Calculated properties

GFN1-xTB (tight binding) run on InBi3Te3 (indium bismuth telluride) (R3m), +2% (0001) biaxial strain finished: total energy per atom referenced to zero strain = 3.001 meV/atom, average in-plane stress (tensile positive) = 0.916 GPa
PBEsol run on intermetallic Mn3FeNi12 (P4/mmm) finished: density of states within about 0.4 eV of the Fermi energy = 0.937 states/eV per atom, DOS spin polarization near EF = 5.65 %, maximum spin magnetic moment on a single atom = 2.949 μB
optB88-vdW run on Ta3W3N4 (P4mm), +2.25% uniaxial strain along [001] finished: density of states within about 0.2 eV of the Fermi energy = 0.278 states/eV per atom, axial stress under uniaxial loading (tensile positive) = 8.709 GPa
LDA run on Ti4HfCN4 (R3m), -2.25% (0001) biaxial strain, out-of-plane dimension fixed finished: density of states within about 0.2 eV of the Fermi energy = 0.328 states/eV per atom, total energy per atom referenced to zero strain = 22.73 meV/atom, average in-plane stress (tensile positive) = -17.47 GPa
PBE run on CdHgBe2Se4 (P3m1), on the lattice of CdHgBe2S4 finished: computed minimum direct band gap = 0.955 eV
PBEsol run on ZrTi3O8 (P2), at 5 GPa finished: longest Zr bond length in the first coordination shell = 2.188 Å, volume strain εV = -2.488 %
PBEsol run on RbCuTiN2 (P-4m2), +3% uniaxial strain along [100] finished: electron band mass = 0.42 m_e
rev-vdW-DF2 run on TaPtTe4 (P2/m) finished: density of states within about 0.2 eV of the Fermi energy = 0.600 states/eV per atom
PBEsol run on Al2CO (P-6m2), at 6 GPa finished: volume strain εV = -3.112 %
PBEsol run on Sc2GaAlO6 (P-6m2) finished: V/N = 10.6 Å^3/atom
PBEsol run on Sr2ZnTeO6 (C2/m), +1.5% (001) biaxial strain, out-of-plane dimension fixed (remark: doubtful) finished: hole effective mass (harmonic mean over directions) = 1.820 m_e
PBE run on SiGe (P21/m), -1.2% (001) biaxial strain finished: longest Si bond length in the first coordination shell = 2.430 Å, ε⊥ (normal to the (001) plane) = 0.575 %
PET-OMAD-S (machine-learned potential) run on Si2GeO6 (C222), -2% biaxial strain in the (001) plane finished: total energy per atom referenced to zero strain = 4.025 meV/atom, average in-plane stress (tensile positive) = -2.205 GPa
HSE06@PBE run on GeS, 2D sheet, in-plane εxx = εyy = -0.75% finished: electron affinity = 3.11 eV
PBE+D3(BJ) run on Mo4S3Se4Te (Pm), -0.5% [010] uniaxial strain finished: V/N = 19.2 Å^3/atom
PET-OMat-S (machine-learned potential) run on VCr3Si4 (vanadium chromium silicide) (R3) finished: B0 = 178 GPa
PBE run on intermetallic Tb2FeHg8 (P4/mmm) finished: V/N = 23.9 Å^3/atom
PBEsol run on NaTiNBr (R3m), +2% (11-20) biaxial strain, out-of-plane dimension fixed finished: magnetic moment per atom = 0.24 μB/atom
LDA run on Cr3FeSi4 (R3), +2.4% biaxial strain in the (0001) plane finished: magnetic moment per atom = 0.00 μB/atom
PBEsol+D3(BJ) run on SnGe (tin germanide) (P63/mmc) finished: computed band gap Eg = 0.00 eV
PBE+D3(BJ) run on WReS3Se (P3m1) finished: cell length a = 3.217 Å, c = 12.05 Å, density ρ = 8.384 g/cc, avg. NN distance rNN = 2.422 Å
r2SCAN run on intermetallic PdAu (Pm-3m), using the PdCu cell parameters finished: computed band gap Eg = 0.00 eV
rev-vdW-DF2 run on olivine-type LiCoPO4 finished: maximum spin magnetic moment on a single atom = 2.600 μB; vs observed: ordered moment = 3.35 μB (olivine, for Co)
PBEsol run on WMoSe4, sheet, +2.25% uniaxial strain along a shortest lattice vector finished: hole effective mass (harmonic mean over directions) = 0.515 m_e, total energy per atom referenced to zero strain = 5.302 meV/atom, 2D uniaxial stress σ (positive in tension) = 2.401 N/m